DFT results

tin silicide Sn$_9$Si (#160) / r2SCAN+rVV10 (remark: doubtful) / average DOS within approximately ±0.2 eV of the Fermi level 0.042 states/eV per atom
magnesium indium aluminum oxide MgInAlO$_4$ (#160) / PBE (remark: doubtful: it includes the strain energy of another functional's geometry) / formation energy from the elements -2.3 eV/atom
tantalum tungsten selenide TaWSe$_4$ (#59) / LAK (remark: doubtful) / average DOS within approximately ±0.4 eV of the Fermi level 0.396 states/eV per atom
SnSe, sheet / r2SCAN / calculated band gap 1.5 eV
gallium sulfide GaS (#194), started as NiAs type / LDA / average DOS within approximately ±0.2 eV of the Fermi level 0.295 states/eV per atom / ⟨v$_F$⟩ 7.642 10⁵ m/s
scandium gallium oxide Sc$_3$GaO$_6$ (#146) / r2SCAN+D3(BJ)-ATM / volume per atom 12 Å^3/atom
WSSe, 2D sheet, +2.4% biaxial strain in its plane / PET-OMAD-S (machine-learned potential) / strain energy 17.95 meV atom⁻¹ / average in-plane stress (tensile positive) 3.760 N/m
Au$_2$SO$_4$ (#70) / r2SCAN+D4 / electron effective mass 0.78 m0
LaYRu6Sn4 (P6/mmm) / MACE-MPA-0 (machine-learned potential) / lowest q = 0 optical phonon frequency ν$_{opt}$ (minus sign if imaginary) -82.33 cm⁻¹
barium zirconium titanium oxide Ba$_2$ZrTiO$_6$ (#123), +2% uniaxial strain along [001] / PBEsol (remark: doubtful) / reciprocal of the direction-averaged inverse hole effective mass 1.266 m0
WZrTe4, sheet / r2SCAN / work function Φ 5.2 eV
CdSc2S4 (I-4) / r2SCAN / calculated lowest direct band-gap energy E$_{dir}$ 3.083 eV; vs experimental value: CdSc2S4 (spinel, Fd-3m): optical gap = 2.3 eV (optical absorption)
zirconium aluminum nitride Zr$_4$AlN$_3$ (#194) / PET-OMat-S (machine-learned potential) / elastic modulus C$_{44}$ 116.9 GPa / Poisson's ratio (Hill) 0.238 / speed of sound (longitudinal, polycrystalline) 7.089 km s⁻¹ / transverse acoustic velocity v$_T$ in polycrystalline form 4.158 km s⁻¹ / Debye temperature from elastic constants 564.8 K
SrN2 (I4/mmm) / PBE / volume per atom 16 Å^3/atom
hexagonal close-packed Zr, +3% biaxial strain in the (10-10) plane / PBEsol / average DOS within approximately ±0.2 eV of the Fermi level 1.169 states/eV per atom / ⟨v$_F$⟩ 3.226 10⁵ m/s / strain energy 19.98 meV atom⁻¹ / average of the two in-plane principal stresses (tension taken as positive) 4.593 GPa
AgTlI2 (I4/mcm), -1% biaxial strain in the (001) plane / PBEsol / a-axis lattice constant 8.124 Å / c lattice constant 7.646 Å / density 7.451 g/cm^3 / ⟨d$_{NN}$⟩ 3.004 Å / shortest center-to-vertex distance in the I coordination polyhedron 2.826 Å / maximum first-shell I–neighbour separation r$_{max}$ 2.826 Å; vs experimental value: unstrained AgTlI2 (I4/mcm): a = 8.35, c = 7.66 Å (300 K, X-ray diffraction)
Ta3Nb3Pb2 (R32), -1.2% biaxial strain in the (0001) plane / PBE / out-of-plane strain ε$_⊥$ for the (0001) orientation 2.547 %
zirconium vanadium nitride Zr$_2$V$_3$N$_5$ (#166), -0.75% uniaxial strain along [0001] / CHGNet 0.3.0 (machine-learned potential) / volume per atom 10 Å^3/atom
TiGeC$_2$ (#186) / LDA / volume per atom 12 Å^3/atom
zirconium nitride Zr$_3$N$_4$ (#227) / PBE / volume per atom 14 Å^3/atom; vs experimental value: Zr3N4 (I-43d): volume = 10.94 Å³/atom (diffraction)
CrOBr, 2D sheet, on the lattice of CrOCl / HSE06 / net magnetization 1.0 μ_B/atom
MgHgH$_3$F (#38) / PW91 / calculated band gap 0.6 eV
FeVO4 (Cmmm) / MACE-MPA-0 (machine-learned potential) / isotropic shear modulus μ (Hill approximation) 77.66 GPa / Hill-averaged Young's modulus 201.4 GPa
Zn$_7$S$_4$Se$_3$ (#160), R3m order with 29% unlike pairs / PBEsol / calculated band gap 1.4 eV